{"formula": "KH2PO3S", "sg": "Cm, monoclinic", "xc": "vdW-DF", "remark": "doubtful", "hole mass (harmonic mean over directions) [m_e]": 8.422}
{"formula": "Sn3Np", "sg": "Pm-3m, cubic", "xc": "PBEsol", "density [g/cm³]": 10.30, "mean distance to the nearest neighbour [Å]": 3.233, "lattice constant a [Å]": 4.573, "mean distance from the Sn site to its 12 nearest neighbours [Å]": 3.233, "measured": "a = 4.627 Å (diffraction)"}
{"formula": "Co3Ru4Mo", "sg": "Cmm2, orthorhombic", "xc": "r2SCAN", "energy of formation [eV per atom]": 0.14}
{"formula": "Cu2SrO2", "sg": "I41/amd, tetragonal", "xc": "r2SCAN", "volume [Å³ per atom]": 14.7}